Crystal  Space group  System  Method  Result  expt.
Na2TaNbO6  R3, no. 146  +1.5% (0001) biaxial strain  DFT (PBE)  softest optical mode frequency at q = 0 (negative if unstable) 61.79 cm^-1  -
β1-PdZn  -  -  DFT (PBE)  softest optical mode frequency at q = 0 (negative if unstable) 142.6 cm^-1  -
InGaN2  P3m1, no. 156  under +1.2% shear between [0001] and [1-100]  GFN1-xTB (tight binding)  softest optical mode frequency at q = 0 (negative if unstable) 78.67 cm^-1  -
Sc3GaAlN5  Cm, no. 8  -  DFT (PBEsol)  softest optical mode frequency at q = 0 (negative if unstable) 100.1 cm^-1; mean clamped-ion dielectric constant 9.222; long-wavelength index of refraction (isotropic average) 3.037  -
Cd3ZnS4  P-43m  -  PET-OMat-S (machine-learned potential)  softest optical mode frequency at q = 0 (negative if unstable) 56.31 cm^-1  -
YSi2NbO8  I-4m2, no. 119  -  MACE-MPA-0+D3(BJ) (machine-learned potential)  softest optical mode frequency at q = 0 (negative if unstable) 115.3 cm^-1  -
3R-WS2  R3m, no. 160  -1.5% (0001) biaxial strain  r2SCAN+D3(BJ)  softest optical mode frequency at q = 0 (negative if unstable) 303.8 cm^-1; mean clamped-ion dielectric constant 10.59; long-wavelength index of refraction (isotropic average) 3.254; birefringence (n_e − n_o) -1.226  WS2 (P63/mmc): size of the birefringence = 1.31 (roughly, optically negative, for light of 1,550 nm, by spectroscopic ellipsometry, on exfoliated multilayer flakes); unstrained WS2 (3R, R3m): electronic permittivity = 6.8 (along c, 77 K, derived from reflectance at 0.83 um, liquid-nitrogen temperature); unstrained WS2 (layered, uniaxial, P63/mmc): refractive index = 2.44 (at 1550 nm, along c, spectroscopic ellipsometry)
Ba2ZrGeO6  Amm2  -  DFT (PBEsol)  softest optical mode frequency at q = 0 (negative if unstable) 92.82 cm^-1  -
Rb5AgSe3  P-62m, no. 189  -  PET-OMat-S (machine-learned potential)  softest optical mode frequency at q = 0 (negative if unstable) 22.35 cm^-1  -
rutile SnO2  P42/mnm  -1.2% biaxial strain in the (110) plane  DFT (PBE)  softest optical mode frequency at q = 0 (negative if unstable) 95.77 cm^-1  -
CdHgTe2  P-4m2, no. 115  at p = 1 GPa  CHGNet 0.3.0 (machine-learned potential)  softest optical mode frequency at q = 0 (negative if unstable) 15.66 cm^-1  -
CoGa2  P4/mmm, no. 123  -  DFT (PBEsol)  softest optical mode frequency at q = 0 (negative if unstable) 115.2 cm^-1  -
BaB6  Pm-3m  -  DFT (r2SCAN)  softest optical mode frequency at q = 0 (negative if unstable) 193.0 cm^-1  -
Rb2Ca2AsSb  P4mm, no. 99  +1.5% (001) biaxial strain  MACE-MPA-0 (machine-learned potential)  softest optical mode frequency at q = 0 (negative if unstable) 46.81 cm^-1  -
ScGaN2  R-3m, no. 166  -  PET-OMAD-S (machine-learned potential)  softest optical mode frequency at q = 0 (negative if unstable) 147.0 cm^-1  -
perovskite BaSnO3  -  -  CHGNet 0.3.0 (machine-learned potential)  softest optical mode frequency at q = 0 (negative if unstable) 71.90 cm^-1  -